HSE gives In3AlSb3As (space group Cm) a calculated band gap of 0.7 eV.
PBEsol+DMFT predicts that WCo2 (space group Fd-3m) (on the lattice of TaCo2) has a largest lasting moment of a d shell in the paramagnet of 0.387 μB, a largest instantaneous moment of a d shell of 1.538 μB and a mass enhancement of the quasiparticles of 1.485.
HSE gives YTaAl (space group P4/nmm) a volume of 23 Å³/atom.
r²SCAN predicts that WRu3Al2 (space group P4/mmm) (+1% (100) biaxial strain) has a lowest optical phonon at the zone centre (negative if imaginary) of 106.3 cm⁻¹.
PBEsol+D3(BJ) gives ordered Cd0.5Zn0.5Te (space group P3m1) a calculated smallest direct gap of 0.820 eV.
HSE gives HfCuSn (space group P-6m2) a density of states within about 0.2 eV of the Fermi level of 0.307 states/eV per atom, a shear modulus (Hill average) of 66.39 GPa, a Young's modulus (Hill average) of 167.9 GPa, an elastic constant C11 of 211.5 GPa, an elastic constant C12 of 88.22 GPa and an elastic constant C13 of 74.52 GPa.
GGA-PBEsol predicts that Sn4CO (space group P2/m) has a density of states within about 0.2 eV of the Fermi level of 0.299 states/eV per atom, a shear modulus (Hill average) of 14.07 GPa, a Young's modulus (Hill average) of 38.89 GPa, a Poisson's ratio (Hill average) of 0.382, a longitudinal speed of sound in a polycrystal of 3.186 km/s and a transverse speed of sound in a polycrystal of 1.393 km/s.
LDA gives ordered PrCuGe0.5Sn0.5 (space group P-6m2) a magnetic moment of 0.7 μB/atom.
GGA-PBEsol gives Mg2Hg2ZnS5 (space group R3m) a volume of 23 Å³/atom.
optB88-vdW gives SrZnO2 (strontium zincate) (space group Cmcm) (lattice fixed to that of BaZnO2) a calculated smallest direct gap of 1.575 eV. Measurements on SrZnO2 (Pnma) find a band gap of 3.95 eV (nanostructure, optical absorption edge).
GGA-PBEsol predicts that Mn4Co4BiSb3 (space group P-43m) (lattice fixed to that of Mn4Rh4BiSb3) has a mean distance to the nearest neighbour of 2.593 Å and a mean distance from the Co site to its 8 nearest neighbours of 2.619 Å.
GGA-PBEsol predicts that GaGe2Sb (space group I-42d) has a formation energy of 0.0 eV/atom.